Simulation summary

Sn3Ge3C2 (space group No. 160)
functional: DFT (LDA)
volume: 20.2 Å^3/atom

CdZnTe2 (space group P-4m2), Hg substituting for Cd, 1 in 8
functional: DFT-PBE
a-axis lattice constant: 4.507 Å
unit cell dimension c: 6.443 Å
average distance from the impurity site to the 4 nearest atoms: 2.860 Å
volume change per atom: 0.161 %

HfZr4Se10 (space group R-3m)
functional: DFT-r2SCAN
electronic density of states near the Fermi level (within about 0.4 eV): 0.272 states/eV per atom

In2O2ClBr (space group No. 25), freestanding sheet, 2-layer-thick film
functional: DFT (LDA)
cleavage energy: 0.24 J/m²

HfN (space group P63/mmc), (10-10) surface, 5.5 Å film
functional: rVV10
work function: 4.15 eV
observed: HfN (Fm-3m): work function = 3.7 eV

GeSc2Se2Te2 (space group No. 160), Cl(Se) (3-fold site), 1/8 substitution
functional: DFT (LDA)
remark: doubtful: it includes the strain energy of another functional's geometry
substitution energy: -0.84 eV

CSi3 (space group R-3m), P substituting for C, 1 in 8
functional: DFT (LDA)
electronic density of states near the Fermi level (within about 0.4 eV): 0.172 states/eV per atom

ZrHfS4 (space group No. 12), freestanding sheet, 1 ML
functional: r²SCAN+D3(BJ)
remark: doubtful
average electron effective mass: 0.52 m_0

NbTiO4 (space group No. 113), (100) face, 4.7 Å thick layer
functional: DFT-PBE
calculated energy band gap: 0.00 eV

AlBAs2 (space group R3m), Ge substituting for B, 1 in 7
functional: rSCAN
calculated highest occupied to lowest unoccupied eigenvalue gap: 0.000 eV

Ge2STe (space group No. 8)
functional: PET-OMat-S (machine-learned potential)
volume: 25.0 Å^3/atom

CuLiHBr (space group No. 160), (11-20) face, 7.5 Å thick layer
functional: HSE03
IP: 6.02 eV

GaScY2N4 (space group No. 166), Ca(Y), 1/8 substitution
functional: DFT-r2SCAN
a-axis lattice constant: 3.306 Å
unit cell dimension c: 31.70 Å
average distance from the impurity site to the 6 nearest atoms: 2.429 Å
volume change per atom: -0.035 %

low quartz (SiO2), (0001) face, 5.5 Å thick layer
functional: HSE06@PBE
electron affinity χ: 4.21 eV
observed: SiO2 (amorphous): electron affinity = 0.9 eV (298 K)

Ni2Ge (space group No. 194), (10-10) face, 3.4 Å thick layer
functional: DFT (LDA)
calculated energy band gap: 0.00 eV

Te2MoO9 (space group No. 164)
functional: PET-OMat-S (machine-learned potential)
polycrystalline shear modulus in the Voigt-Reuss-Hill approximation: 146.2 GPa
polycrystalline Young's modulus (Hill): 342.6 GPa
elastic constant C11: 398.6 GPa
elastic constant C12: 52.11 GPa
elastic constant C13: 103.4 GPa
elastic constant C33: 262.7 GPa

FeB4 (space group No. 58), (010) face, 5.3 Å thick layer
functional: DFT-PBE
remark: doubtful
work function: 5.87 eV

TaScO4 (space group No. 36)
functional: DFT-r2SCAN
volume: 12.7 Å^3/atom

kotoite (Mg3B2O6), In(Mg) (site 2 of 2), 1/12 substitution
functional: PET-OMat-S (machine-learned potential)
substitution energy: 4.39 eV

Al2NP (space group No. 160), neutral V(Al) (3-fold site), vs. pure elements, 28 atoms/cell
functional: DFT-r2SCAN
remark: doubtful: it includes the strain energy of another functional's geometry
defect formation enthalpy ΔHf: 3.43 eV

sillimanite (Al2SiO5)
functional: DFT-r2SCAN
calculated largest spacing between adjacent energy levels near the Fermi level: 5.965 eV
calculated highest occupied to lowest unoccupied eigenvalue gap: 5.965 eV
observed: band gap = 9.1 eV (single crystal, XPS valence edge plus core-level electron energy loss onset)

Ti5HfN6 (space group No. 10)
functional: WC
electronic density of states near the Fermi level (within about 0.4 eV): 0.391 states/eV per atom

Hg2SSe (space group No. 156), (11-20) face, 8.5 Å thick layer
functional: WC
electron affinity χ: 4.69 eV

thortveitite-type V2Zn2O7, (110) face, 5.0 Å thick layer
functional: LDA+U
electron affinity χ: 5.16 eV

H5As2PO10 (space group No. 2)
functional: MACE-MPA-0+D3(BJ) (machine-learned potential)
compression modulus: 30 GPa

NaLiSe (space group F-43m)
functional: PET-OMat-S (machine-learned potential)
compression modulus: 27 GPa

MnP-type PdGe (space group No. 62), (010) face, 3.6 Å thick layer
functional: DFT-r2SCAN
work function: 4.92 eV

D03 AlCu3
functional: DFT (LDA)
remark: doubtful: it includes the strain energy of another functional's geometry
formation enthalpy: -0.16 eV/atom
observed: AlCu3 (phase not stated): formation enthalpy = -16.8 kcal/mol (298 K)

Ru5Mo3 (space group No. 25), W(Mo) (next to 4 Mo and 8 Ru), biaxially strained by +3% in the (001) plane ({10-10} in parent hexagonal indices), 1 out of 12 replaced
functional: DFT-PBE
a-axis lattice constant: 2.857 Å
lattice parameter b: 9.055 Å
unit cell dimension c: 4.642 Å
average distance from the impurity site to the 12 nearest atoms: 2.801 Å
volume change per atom: -0.030 %

AlCuNb2 (space group No. 47), neutral H(i), vs. pure elements, 32 atoms/cell
functional: AM05
remark: doubtful: it includes the strain energy of another functional's geometry
defect formation enthalpy ΔHf: -0.56 eV

Li2ClF (space group No. 123), (110) face, 4.8 Å thick layer
functional: DFT-PBE
remark: doubtful: the cells may differ in a second way, such as a distortion that only some of them made, so their differences needn't come from the stated change
surface formation energy: -0.07 J/m²

Mg3S2Se (space group C2/m), As substituting for S, under +2% of biaxial strain in the (11-20) plane ({110} on the underlying cubic axes), 1 in 8
functional: MACE-MPA-0 (machine-learned potential)
substitution energy: 2.15 eV